Simulation summary

| formula | symmetry | system | expt. | method | result |
|---|---|---|---|---|---|
| B2Co2FeNi | Fmm2 | (100) in-plane biaxial strain of -3% | - | PBE | calculated bandgap 0.00 eV |
| In4Ga4As7Sb | Amm2 | - | - | PET-OMat-S (machine-learned potential) | compression modulus 51 GPa |
| Ru | - | pressure: 8 GPa | - | r2SCAN | average DOS within approximately ±0.2 eV of the Fermi level 0.732 states/eV per atom; average v_F 7.350 10⁵ m/s |
| Al4N3P | P3m1 | - | - | PET-OMat-S (machine-learned potential) | lowest optical phonon frequency at Γ (imaginary shown as negative) 120.9 1/cm |
| Na4O5Te | P-1 | - | volume 11.88 Å³/atom (diffraction) | PBEsol | average volume per atom 12.3 Å³/atom |
| BGaP2 | R3m | - | - | PBEsol+D3(BJ) | lowest optical phonon frequency at Γ (imaginary shown as negative) 114.5 1/cm |
| BaO9Sn3Sr2 | P4/mmm | - | - | MACE-MPA-0+D3(BJ) (machine-learned potential) | formation enthalpy -2.47 eV per atom |
| GeNi2Si | Pmc21 | - | - | MS2 | calculated bandgap 0.00 eV |
| Ba3O9PbTi2 | Amm2 | - | - | PBE | formation enthalpy -2.63 eV per atom |
| CGeSi4Sn2 | Cm | (001) in-plane biaxial strain of +1.5% | - | PBEsol | average volume per atom 21.0 Å³/atom |
| Mg3NH3 | Pm-3m | - | - | LDA | average volume per atom 10.4 Å³/atom |
| BrPSi | Ima2 | +1% [001] uniaxial strain | - | HSE06@PBE | calculated bandgap 1.65 eV |